Calculated properties

| Crystal | Symmetry | Case | Functional | Remark | Average volume per atom [Å³ per atom] | expt. |
|---|---|---|---|---|---|---|
| hexagonal ordered InSe0.5S0.5 | P-6m2, no. 187 | ε_biax = +2% in the (0001) plane | r2SCAN+D4 | - | 29 | - |
| CrTe2 | Pnnm | -0.5% biaxial strain in the (001) plane | r²SCAN | not the ground state | 25 | - |
| hexagonal VMoCr2N4 | P-6m2, no. 187 | P-6m2-type order, 18% pairs of dissimilar atoms | GGA-PBEsol | - | 9 | - |
| monoclinic LiYBaSe3 | P2_1/m, no. 11 | - | HSE06 | - | 28 | - |
| monoclinic Sn4Ge2Se3Te3 | P2/m, no. 10 | ε_biax = -1% in the (001) plane | r²SCAN | - | 28 | - |
| trigonal Mo3W2Nb4 | P-3m1, no. 164 | - | GGA-PBEsol | - | 16 | - |
| rhombohedral InCdAsTe | R3m, no. 160 | - | PBEsol0 | - | 30 | - |
| orthorhombic HgSr2PAs | Cmc2_1, no. 36 | - | BLYP | - | 30 | - |
| trigonal NiCs2TeO6 | P-3m1, no. 164 | external pressure of 12 GPa | GGA-PBEsol | - | 15 | - |
| rhombohedral CuAu2Sb4 | R-3m, no. 166 | - | BEEF-vdW | - | 25 | - |
| tetragonal Sn3Ca4O10 | I4/mmm, no. 139 | - | r²SCAN | - | 13 | - |
| CoVO4 | Cmmm | +1% biaxial strain in the (100) plane | PET-MAD-S 1.6 (machine-learned potential) | - | 9 | - |
| rhombohedral Ru5W2 | R-3m, no. 166 | ε_biax = +2.4% in the (0001) plane | PET-OMat-S (machine-learned potential) | - | 15 | - |
| monoclinic GaInB2As4 | Cm, no. 8 | external pressure of 2.5 GPa | GGA-PBEsol | - | 18 | - |
| trigonal Fe3LaSr2O9 | P-3m1, no. 164 | ε_biax = +0.5% in the (0001) plane | GGA-PBEsol | - | 11 | - |
| orthorhombic Ir4Ru2NbTa | Pmm2, no. 25 | - | MACE-MPA-0 (machine-learned potential) | - | 15 | - |
| α-NbO2 | I41/a | +1% biaxial strain in the (001) plane | MACE-MPA-0 (machine-learned potential) | - | 12 | unstrained NbO2 (I41/a): volume 11.72 Å³/atom (diffraction) |
| KLiSn4I10 | I422 | - | MACE-MPA-0 (machine-learned potential) | - | 40 | - |
| Ba2BiBr | R-3m | -1% biaxial strain in the (0001) plane | r²SCAN | - | 43 | - |
| cubic Ru7MnTa4Hf4 | P-43m, no. 215 | - | GGA-PBEsol | - | 16 | - |
| orthorhombic AuTi4 | Fmmm, no. 69 | - | PET-OMat-S (machine-learned potential) | - | 17 | - |
| triclinic C14H12Ag2F6N4S4 | P-1, no. 2 | - | r2SCAN+rVV10 | - | 12 | - |
| monoclinic Ta2O5 | C2/m, no. 12 | external pressure of 3 GPa | r²SCAN | - | 13 | Ta2O5 (Pmmm) at ambient pressure: volume 12.73 Å³/atom (diffraction) |
| FeAuBi4 | P2/m | - | SevenNet-l3i5 (machine-learned potential) | - | 26 | - |